Simulation summary

TiGeSi in F222, (110) surface, 4.3 Å film by LDA → WF 3.98 eV
Ba1 Bi1 La1 in Imm2, #44 by PET-OMAD-S (machine-learned potential) → cell volume per atom 37.7 Å³/atom
N2 W1 Zr1 in P-6m2, #187, (11-20)-oriented surface, slab thickness = 3.6 Å by GGA-PBE → electronic density of states near the Fermi level (within about 0.2 eV) 0.535 states/eV per atom
LaHg2 in P6/mmm, neutral B interstitial, 36-atom cell by GGA-PBEsol → largest host-atom relaxation distance 0.140 Å
Au1 Cd3 in Pm-3m, #221, (1 1 1)-oriented surface, slab thickness = 9.8 Å by GGA-PBEsol → average distance from each atom to its closest neighbor 2.935 Å, film thickness t from the outermost nuclear positions 7.701 Å, closest atom–atom distance 2.916 Å
In3PAs2 in P3m1, (11-20) surface, 4.2 Å film by r²SCAN → electron affinity 3.52 eV
InAlN2 in Pmn21 by GGA-PBE → Debye temperature from elastic constants 543.1 K
Mo1 Se4 W1 in P-6m2, #187, Mo_W^0 defect, (0001)-oriented, in-plane biaxial strain of +0.75%, supercell size 24 atoms by HSE → computed largest energy gap near the Fermi level 1.267 eV, computed energy gap between occupied and unoccupied states 1.267 eV; vs measured: Mo0.5W0.5Se2 (monolayer, P63/mmc): optical gap 1.63 eV (monolayer, 12 K, photoluminescence)